DFT results

| crystal | space group | case | theory | V/N [Å³ per atom] | experiment |
|---|---|---|---|---|---|
| V3B4 | Immm | +1% biaxial strain in the (010) plane | DFT-r2SCAN | 9 | unstrained V3B4 (Immm): volume = 8.62 Å³/atom (295 K, diffraction) |